{"compound": "Ruddlesden-Popper Sr3Fe2O7", "method": "r2SCAN+U", "ρ [g/cm3]": 5.41, "formation energy with respect to competing phases [meV/atom]": 0, "electronic density of states at the Fermi level N(EF) [per eV per atom]": 0.09}
{"compound": "YInS2", "space_group": "R-3m, #166", "system": "neutral vacant indium site (VIn)", "method": "r2SCAN+rVV10", "change in net magnetic moment per vacancy [Bohr magnetons]": 0.00}
{"compound": "BeGa2S4", "space_group": "I-42m, #121", "method": "r2SCAN", "enthalpy of formation [eV per atom]": -0.94}
{"compound": "γ-brass Cu5Zn8", "method": "r2SCAN", "compression modulus [GPa]": 126, "observed": "bulk modulus = 121 GPa (synchrotron powder XRD in a diamond anvil cell to 50 GPa)"}
{"compound": "Zn2GeSiP4", "space_group": "I-4, #82", "system": "silicon-site chromium (CrSi)", "method": "the study of a defect (r2SCAN, against HSE06's band edges)", "ΔHf of the defect at EF = E_VBM + Eg/2 in its most favorable growth limit [eV]": 1.13, "formation energy of the defect on its preferred site (Fermi level at midgap, most favourable chemical potentials) [eV]": 1.13}
{"compound": "sillimanite (Al2SiO5)", "space_group": "Pnma, #62", "method": "DD-r2SCANH", "theoretical band gap [eV]": 9.37, "observed": "band gap = 9.1 eV (single crystal, XPS valence edge plus core-level electron energy loss onset)"}
{"compound": "rock-salt titanium(IV) carbide", "method": "r2SCAN", "shear modulus [GPa]": 193, "Young's modulus [GPa]": 466, "observed": "shear modulus = 188.51 GPa, Young's modulus = 470 GPa (fcc)"}
{"compound": "Pr7ScNi8Bi8", "space_group": "F-43m, #216", "method": "HSE06", "volume [A^3/atom]": 23.7}
{"compound": "Na2MgSnTe4", "space_group": "I222, #23", "method": "r2SCAN+rVV10", "magnetization M [μ_B/atom]": 0.00}
{"compound": "ScAlGe", "space_group": "Cmcm, #63", "method": "r2SCAN", "compression modulus [GPa]": 96}
{"compound": "CsHf2(PO4)3", "space_group": "R-3c, #167", "method": "r2SCAN", "compression modulus [GPa]": 119}
{"compound": "B2 MnNi", "space_group": "Pm-3m", "method": "r2SCAN", "volume [A^3/atom]": 12.5, "observed": "volume = 13.23 Å³/atom (diffraction)"}
{"compound": "3R-MoSe2", "space_group": "R3m", "method": "rev-vdW-DF2", "theoretical band gap [eV]": 0.82, "observed": "MoSe2 (3-layer polytype, R3m): optical gap = 1.4 eV (nanostructure, 2 layers, 4 K, photoluminescence)"}
{"compound": "magnesium orthogermanate (Mg2GeO4)", "space_group": "Fd-3m, #227", "method": "the study of doping limits (r2SCAN, against HSE06's band edges)", "n-type doping limit below the CBM [eV]": 0.15, "VBM-referenced Fermi energy at the hole-doping limit [eV]": 1.40}
{"compound": "ilmenite-type CuVO3", "space_group": "R-3, #148", "method": "the study of doping limits (r2SCAN, against HSE06's band edges)", "n-type doping limit below the CBM [eV]": 0.23, "VBM-referenced Fermi energy at the hole-doping limit [eV]": 0.26, "lower of the n-type and p-type doping limits [eV]": 0.23}
{"compound": "CrVO4-type VPO4", "space_group": "Cmcm", "system": "(011) surface", "method": "r2SCAN+U", "γ_surf [J m⁻²]": 1.09}